{"formula": "GeBi2S2Te2", "sg": "R3m", "xc": "rev-vdW-DF2", "remark": "doubtful: the gap is so narrow that the bands may be crossed or inverted", "theoretical smallest valence-to-conduction band gap at the same k-point [eV]": 0.063}
{"formula": "BeZnO2", "sg": "I-42d, tetragonal", "case": "(110) face, 4.6 Å slab", "xc": "DFT (PBE)", "theoretical smallest valence-to-conduction band gap at the same k-point [eV]": 2.752}
{"formula": "Hg3AsSe3SI", "sg": "P63mc, hexagonal", "case": "atomically thin sheet, 1-layer-thick film", "xc": "PBEsol+D3(BJ)", "theoretical smallest valence-to-conduction band gap at the same k-point [eV]": 2.146}
{"formula": "ordered In0.5Ga0.5S0.5Se0.5", "sg": "R3m, rhombohedral", "case": "atomically thin sheet, 1-layer-thick film", "xc": "HSE06 hybrid DFT", "theoretical smallest valence-to-conduction band gap at the same k-point [eV]": 2.278}
{"formula": "ZrSnS4", "sg": "P2/m", "case": "sheet, 1 layer", "xc": "rVV10", "theoretical smallest valence-to-conduction band gap at the same k-point [eV]": 0.749}
{"formula": "Bi2Sb2Se3Te3", "sg": "Pm", "case": "sheet, 1 layer", "xc": "HSE06@PBE", "theoretical smallest valence-to-conduction band gap at the same k-point [eV]": 1.422}
{"formula": "MgS", "sg": "P63mc, hexagonal", "xc": "HSE06@PBE", "theoretical smallest valence-to-conduction band gap at the same k-point [eV]": 4.375}
{"formula": "Ta2O5", "sg": "Pmmn", "case": "(010) surface, 19.7 Å film", "xc": "DFT (PBEsol)", "theoretical smallest valence-to-conduction band gap at the same k-point [eV]": 1.736, "measured": "bulk Ta2O5 (Amm2): band gap 4.0 eV (powder, diffuse reflectance)"}